Formula & Space group & Case & Functional & Remark & Result & lab value \\
\hline
zircon scandium orthovanadate & - & (110) face, film thickness 4.8 Å & HISS & - & computed band gap 5.14 eV & bulk ScVO4 (I41/amd): optical gap = 3.49 eV (77 K, lowest band of the luminescence excitation spectrum) \\
hexagonal close-packed barium metal & - & (10-10) face, film thickness 7.5 Å & optB88-vdW & - & density of states within about 0.2 eV of the Fermi level 1.940 states/eV per atom & - \\
SnGe$_3$ & R3m, #160 & neutral interstitial tin (Sn$_{\mathrm{i}}$), supercell of 32 atoms, under germanium-rich conditions & LDA & doubtful: it includes the strain energy of another functional's geometry & defect formation energy 2.00 eV & - \\
CdZn$_2$SeTe$_2$ & I-4m2, #119 & (100) face, film thickness 10.7 Å & HSE06 & - & surface energy 0.25 J/m2 & - \\
Te$_2$As$_2$Se & - & tellurium-site scandium (Sc$_{\mathrm{Te}}$) in a sheet, sublattice concentration 1/24 & HISS & doubtful & ionization energy 5.33 eV & - \\
VZrCN & R-3m, #166 & neutral carbon vacancy (Vac$_{\mathrm{C}}$), simulation box of 32 atoms & v2-sregTM & doubtful: the average over energy may be far from the value at the Fermi level itself, and can even change the other way & density of states within about 0.4 eV of the Fermi level 0.466 states/eV per atom & - \\
Zr$_3$Rh$_2$PdAl$_3$ & P-62m, #189 & (10-10) face, film thickness 18.5 Å & r²SCAN & - & mean distance to the nearest neighbour 2.640 Å; distance between the film's outermost nuclei 16.96 Å; shortest distance between two atoms 2.538 Å & - \\
LiAgIn$_4$Se$_6$I$_2$ & P1, #1 & - & PET-MAD-S 1.6 (machine-learned potential) & - & bulk modulus 24 GPa & - \\
Ca$_2$BN & C2/m, #12 & neutral calcium vacancy (V$_{\mathrm{Ca}}$) (3-fold site), 24 atoms per supercell, pure elements as reference & r2SCAN+D4 & doubtful: it includes the strain energy of another functional's geometry & defect formation energy 2.53 eV & - \\
MgSc$_2$SnO$_6$ & - & (10-10)-cut slab, around 9 Å in thickness, indices relative to the ordered structure's axes, outermost Sc exchanged for In & HSE06 & - & electron affinity 4.46 eV & - \\
HfTa$_2$Mn$_3$ & - & (110)-cut slab, ≈9 Å thick, Mn → Fe substitution at the outermost Mn sites & PBEsol & - & density of states within about 0.2 eV of the Fermi level 0.917 states/eV per atom; spin polarisation near the Fermi level -30.22 %; largest spin moment on one atom 0.733 μB & - \\
Na$_2$LiScCl$_6$ & R3, #146 & sodium-site strontium (Sr$_{\mathrm{Na}}$) (site 2 of 2), sublattice concentration 1/6 & PBEsol & - & substitution energy -0.53 eV & - \\
AuCu & Pm-3m, #221 & (110) face, film thickness 6.5 Å & r2SCAN+SOC & - & surface energy 1.19 J/m2 & - \\
SrCo$_2$Ga$_5$ & Immm, #71 & neutral cobalt on the gallium site (Co$_{\mathrm{Ga}}$) (8-fold site), simulation box of 32 atoms & PBEsol & - & mean outward shift of the defect site's first shell of neighbours -0.080 Å; largest shift of a host atom 0.201 Å & - \\
A15 Nb3Pt & Pm-3n & Ga substituting for Nb, 1 in 24 & r2SCAN+SOC & - & density of states within about 0.4 eV of the Fermi level 0.908 states/eV per atom & - \\
Rb$_2$TiF$_5$ & Immm, #71 & (010) face, film thickness 6.3 Å & PBEsol+SOC & - & net moment 0.12 μB/atom & - \\